Calculated properties

vdW-DF-C09 gives AlZr (space group P4/mmm) (-1.6% axial strain in the [001] direction) a volume per atom of 19 Å^3/atom. MACE-MPA-0 (machine-learned potential) predicts that Mg4MnO5 (space group I4/mmm) (+2% equibiaxial strain in (001)) has a volume per atom of 10 Å^3/atom. PBE gives Ti2W3 (space group Fmmm) (-2.25% equibiaxial strain in (010)) a volume per atom of 16 Å^3/atom. BLYP predicts that ordered Hf0.25Ti0.75Si0.5Ge0.5 (space group Pmmm) has a volume per atom of 17 Å^3/atom. PBE predicts that Pb3S2Se2Sr (space group R-3m) has a volume per atom of 29 Å^3/atom. PET-MAD-S 1.6 (machine-learned potential) predicts that HfS8Sn3 (space group Cmmm) (under 1.5 GPa pressure) has a volume per atom of 22 Å^3/atom. PBEsol gives PbZnTe2 (space group R-3m) a volume per atom of 28 Å^3/atom. PBEsol gives TiCrMo2N4 (space group P3m1) (at 2.5 GPa) a volume per atom of 9 Å^3/atom. PBE+D3(BJ) gives S10Sn4Zr (space group P-3m1) (-0.8% equibiaxial strain in (0001)) a volume per atom of 22 Å^3/atom. GFN1-xTB (tight binding) predicts that ordered MoS1.75Se0.25 (space group Pm) (remark: doubtful: it relaxed to a cell whose proportions differ from the given one's by over 8%) has a volume per atom of 18 Å^3/atom. Experimentally, unstrained NTi (Fm-3m) has a volume of 9.51 Å³/atom (diffraction). PBEsol gives rock salt NTi (+1% equibiaxial strain in (110)) a volume per atom of 9 Å^3/atom. As measured, Be (P63/mmc) at ambient pressure has a volume of 8.11 Å³/atom (diffraction). PBEsol predicts that Be (space group P6_3/mmc) (under 4 GPa pressure) has a volume per atom of 8 Å^3/atom. TPSS gives RuNiAl2 (space group Cmmm) a volume per atom of 13 Å^3/atom. PBE gives Mo2Ni (space group Fm-3m) a volume per atom of 16 Å^3/atom. MACE-MPA-0+D3(BJ) (machine-learned potential) predicts that ordered Ge0.5Si0.5O2 (space group P6_3mc) has a volume per atom of 19 Å^3/atom. r2SCAN gives KNbS3 (space group R3m) a volume per atom of 24 Å^3/atom. PBE predicts that LaBi2 (space group Cmce) has a volume per atom of 34 Å^3/atom. PBE gives AgCu2Pt (space group R-3m) a volume per atom of 14 Å^3/atom. PBEsol gives AlInN3Sc (space group Cm) a volume per atom of 13 Å^3/atom. LDA gives ordered AgAl0.5Ga0.5S2 (space group I-4) a volume per atom of 20 Å^3/atom. PBEsol gives HfTi3N2 (space group Pmn21) (+2.4% biaxial strain in the (001) plane) a volume per atom of 13 Å^3/atom. PET-MAD-S 1.6 (machine-learned potential) gives AgCdInSb2 (space group Cmc2_1) (-1% equibiaxial strain in (001)) a volume per atom of 27 Å^3/atom. PBEsol gives F3InMn (space group R3m) a volume per atom of 15 Å^3/atom. When unstrained AlLaO3 (Pm-3m) is measured, the volume is 11.08 Å³/atom (diffraction). TPSS predicts that cubic perovskite AlLaO3 (-3% axial strain in the [111] direction) has a volume per atom of 11 Å^3/atom.